Computed values

β-quartz silicon dioxide; LAK; volume: 13.6 Å³ per atom [observed: volume = 13.23 Å³/atom (diffraction)]
ZrNbN2 (P4/mmm); DFT-PBEsol; volume: 11.1 Å³ per atom
Li2TaNbP2I2 (P-6m2); DFT-PBEsol; volume: 19.6 Å³ per atom
GeSi3O8 (P-4), +1% biaxial strain in the (001) plane; DFT-r2SCAN; volume: 15.3 Å³ per atom
In2PAs (P3m1), +2% biaxial strain in the (0001) plane; GFN1-xTB (tight binding); volume: 27.9 Å³ per atom
CsCl-type ruthenium aluminide; SevenNet-l3i5 (machine-learned potential); volume: 13.6 Å³ per atom [observed: volume = 13.39 Å³/atom (diffraction)]
Cu2HOI (Pnma), at 16 GPa; DFT-r2SCAN; volume: 12.4 Å³ per atom
InAuO (Cmme), at 9 GPa; MACE-MPA-0 (machine-learned potential); volume: 17.6 Å³ per atom
rhombohedral bismuth triselenide; PET-OMat-S+D3(BJ) (machine-learned potential); volume: 28.3 Å³ per atom [observed: volume = 28.38 Å³/atom (diffraction)]
Al2PAs (P3m1); DFT (LDA); volume: 21.1 Å³ per atom
ScInGaN3 (C2/m); DFT-PBE; volume: 11.5 Å³ per atom
CuCdInO3 (P3m1), at 5 GPa; DFT-r2SCAN; volume: 11.9 Å³ per atom